| compound | symmetry | system | theory | result | experiment |
|---|---|---|---|---|---|
| NaAgAl2F8 | Amm2 | - | HSE | total magnetic moment per atom 0.0 μB per atom | - |
| rhombohedral Rb4Bi2Hf2O9 | R-3m | - | r²SCAN | mean atomic volume 18 Å^3/atom | - |
| rutile MgF2 | P42/mnm | - | HSE | theoretical minimum direct band gap 9.54 eV | band gap = 12.4 eV (reflectance) |
| Y4Zr3N8 | P4132 | - | r²SCAN | ΔE_f -1.9 eV per atom | - |
| monoclinic CsRb(SH)(SeH) | P21 | - | the Wannier-Mott model (on r2SCAN's masses and permittivity) | exciton binding energy E_b (Wannier–Mott model) 0.468 eV; exciton Bohr radius (Wannier-Mott model) 5.3 angstrom | - |
| trigonal BiSe (bismuth monoselenide) | P-3m1 | - | r2SCAN+D4 | theoretical E_g 0.0 eV | - |
| cubic ordered InAs0.25P0.75 | P-43m | - | r2SCAN+rVV10 | modulus of rigidity 32 GPa; Young's modulus E 84 GPa | - |
| NaAgF2 | R-3m | - | r2SCAN+rVV10 | ΔE_f -2.1 eV per atom | - |
| orthorhombic Hg3Al6Ge2SiAs12 | I222 | - | r2SCAN+rVV10 | hydrogenic donor binding energy 6.3 meV; orbit radius of a donor electron in the hydrogenic model 80.7 angstrom; static relative permittivity ε_r screening a point charge 14.1 | - |
| tetragonal ordered Ba0.5Sr0.5Ca2Ru4Si4 | P-42m | - | r²SCAN | total magnetic moment per atom 0.0 μB per atom | - |
| MnGaGe | P4/nmm | - | r²SCAN | total magnetic moment per atom 0.0 μB per atom | saturation moment per atom = 0.553 μB (Cu2Sb type) |
| rhombohedral RbPb2BiSe4 | R-3m | neutral Pb vacancy, Pb-rich | r2SCAN+rVV10 | ΔE_f 3.2 eV | - |
| tetragonal Pd4Sn (121) surface | I4/m | - | r²SCAN | surface energy 1.3 J m-2 | - |
| cubic ZrNi4Zn (210) surface | F-43m | no spin | r²SCAN | surface energy 2.4 J m-2 | - |
| monoclinic BaSc31S32 | Pm | - | r²SCAN | bulk modulus 57 GPa | - |
| Nb4MoC5 | I4/m | - | r²SCAN | mass per unit volume 7.91 g cm⁻³; decomposition energy (negative if stable) 70 meV/atom; E_coh per atom 7.42 eV per atom; Fermi-level density of states 0.39 per eV per atom | - |